tetragonal LaEuPo₂ (P4/mmm, No. 123)
functional: DFT (PBEsol)
crystallographic density D_x: 8.409 g cm⁻³
mean nearest-neighbour distance: 3.270 Å
mean separation ⟨d⟩ between europium and its 6 closest neighbors: 3.271 Å
mean separation ⟨d⟩ between lanthanum and its 6 closest neighbors: 3.271 Å

double perovskite Ca₃WO₆, biaxially strained by +2.4% in the (100) plane
functional: HSE06 hybrid DFT
remark: without LO-TO splitting
maximum zone-center phonon frequency (no LO-TO splitting): 810 cm^-1
experimental value: unstrained Ca3WO6 (P21/c): highest zone-centre phonon 811 cm⁻¹ (powder, Raman)